{"formula": "η-AuSn4", "sg": "Ccce", "expt.": "AuSn4 (Aea2): formation enthalpy -39.5 kJ/mol (by solution calorimetry)", "xc": "PBEsol", "formation energy per atom [eV atom⁻¹]": -0.13}
{"formula": "CaNiSb2 (calcium nickel antimonide)", "sg": "P4/nmm", "case": "(100) surface plane, 10.8 Å film", "xc": "HISS", "remark": "doubtful: it includes the strain energy of another functional's geometry", "surface formation energy [J m-2]": 0.78}
{"formula": "CrN2 (chromium nitride)", "sg": "P-6m2", "case": "neutral N self-interstitial, 36-atom cell, N-rich", "xc": "PET-OMat-S (machine-learned potential)", "ΔE_f [eV]": 6.64}
{"formula": "HfTa4C5", "sg": "I4/m", "case": "(001) surface, 8.9 Å film", "xc": "TASK", "work function Φ [eV]": 2.75}
{"formula": "KMgSbCl6", "sg": "P312", "case": "Ge substituting for Sb, 16.7% Ge", "xc": "PBEsol", "net magnetic moment of the simulation cell (spin only) [Bohr magnetons]": 1, "largest local magnetic moment (spin contribution) [Bohr magnetons]": 0.273}
{"formula": "Ag2Rb2SeTe", "sg": "P-6m2", "case": "neutral Rb self-interstitial, 24-atom cell", "xc": "PBEsol", "calculated highest occupied to lowest unoccupied eigenvalue gap [eV]": 0.000}
{"formula": "Hf4GaSnN2 (hafnium gallium tin nitride)", "sg": "P-6m2", "case": "(11-20) surface plane, 4.8 Å film", "xc": "HSE12s", "work function Φ [eV]": 3.46}
{"formula": "TiCu3S4 (titanium copper sulfide)", "sg": "P-43m", "xc": "r²SCAN", "cell parameter a [Å]": 5.447}
{"formula": "CuGaMnS2Se", "sg": "P1", "xc": "PBEsol+DMFT", "remark": "not the ground state", "max. long-lived d moment (PM state) [Bohr magnetons]": 4.737, "largest equal-time local magnetic moment of any d shell [Bohr magnetons]": 4.766}
{"formula": "NiSe (nickel selenide)", "sg": "P42/mnm", "xc": "LDA", "calculated VBM–CBM gap [eV]": 0.00}
{"formula": "Cr3Si", "sg": "Pm-3n", "case": "Sb substituting for Si, 1 in 8", "xc": "PET-MAD-S 1.6 (machine-learned potential)", "ΔE_sub [eV]": 2.66}
{"formula": "Na2PdCl6 (sodium palladium chloride)", "sg": "R-3", "case": "sheet, 4 layers", "xc": "rSCAN", "calculated VBM–CBM gap [eV]": 1.96}
{"formula": "intermetallic MgMnAu2", "sg": "P4/mmm", "case": "Zn at the Mn position, 1 in 8", "xc": "GAM", "mean density of states in a window of roughly ±0.4 eV centred on E_F [states/eV per atom]": 0.375, "near-E_F spin polarization [%]": -27.56, "net magnetic moment of the simulation cell (spin only) [Bohr magnetons]": 30.46, "largest local magnetic moment (spin contribution) [Bohr magnetons]": 4.095}
{"formula": "intermetallic Mn3Zn2Ga2 (100) surface", "sg": "C2/m", "case": "4.5 Å film", "xc": "r²SCAN", "mean density of states in a window of roughly ±0.2 eV centred on E_F [states/eV per atom]": 0.722, "largest local magnetic moment (spin contribution) [Bohr magnetons]": 3.590}
{"formula": "intermetallic Pt2NiAl3", "sg": "R3m", "xc": "PBEsol", "K_0 [GPa]": 146}
{"formula": "intermetallic CaIrSn (100) surface", "sg": "P4/nmm", "case": "6.6 Å film", "xc": "r²SCAN", "average nearest-neighbor distance ⟨d_NN⟩ [Å]": 2.734, "slab thickness d between the centres of the outermost atoms [Å]": 4.932, "minimum interatomic distance [Å]": 2.612}